First-principles data

rev-vdW-DF2 gives ordered TiW0.5Mo0.5S4 in P3m1 (+2.4% [1-100]/[11-20] shear strain) a density of states within about 0.4 eV of the Fermi level of 0.199 states/eV per atom, an energy relative to the unstrained cell of 2.121 meV/atom and a shear stress of 1.562 GPa.
DFT (LDA) gives the copper tin oxide CuSn5O6 in P4mm (biaxially strained by +2.4% in the (001) plane, cell otherwise fixed) a density of states within about 0.4 eV of the Fermi level of 0.162 states/eV per atom, an energy relative to the unstrained cell of 12.39 meV/atom and a mean in-plane stress, positive in tension of 4.830 GPa.
DFT-PBE gives the tungsten niobium sulfide W3NbS8 in P-6m2 (remark: doubtful) a density of states within about 0.4 eV of the Fermi level of 0.185 states/eV per atom.
DFT-PBEsol predicts that Ni3CdGe4Se8 in Pm has a density of states within about 0.4 eV of the Fermi level of 0.561 states/eV per atom.
DFT-r2SCAN predicts that NaNbOH3 in P-1 has a density of states within about 0.4 eV of the Fermi level of 0.137 states/eV per atom.
DFT-r2SCAN predicts that B2 MnZn in Pm-3m has a density of states within about 0.4 eV of the Fermi level of 0.394 states/eV per atom and a largest spin moment on one atom of 3.828 μB. Measurements on Mn0.50Zn0.50 (alloy, β1, CsCl type, Pm-3m) find an ordered moment of 3.4 μB (for Mn, canted, total Mn moment, neutron diffraction).
DFT-PBE predicts that InAl5N2As4 in Pmm2 has a density of states within about 0.4 eV of the Fermi level of 0.047 states/eV per atom.
DFT-r2SCAN gives hexagonal Ta5Si3 in P63/mcm (remark: doubtful: the average over energy may be far from the value at the Fermi level itself, and can even change the other way) a density of states within about 0.4 eV of the Fermi level of 0.576 states/eV per atom.
DFT-PBEsol predicts that ordered Sn0.75Si1.25GeC in P3m1 (under an applied pressure of 5 GPa) has a density of states within about 0.4 eV of the Fermi level of 0.218 states/eV per atom.
r²SCAN+rVV10 gives the gallium yttrium arsenide GaY2As3 in Cmcm (under an applied pressure of 6 GPa) a density of states within about 0.4 eV of the Fermi level of 0.145 states/eV per atom.
DFT (LDA) gives the lithium manganese arsenide LiMnAs in P4/nmm (+0.5% biaxial strain parallel to (001)) a density of states within about 0.4 eV of the Fermi level of 0.336 states/eV per atom and a largest spin moment on one atom of 3.229 μB. Experimentally, unstrained LiMnAs (tetragonal, antiferromagnetic, P4/nmm) has an ordered moment of 3.72 μB (for Mn, 1.6 K, neutron powder diffraction).
DFT-PBEsol gives FeZn13 in C2/m a density of states within about 0.4 eV of the Fermi level of 0.294 states/eV per atom.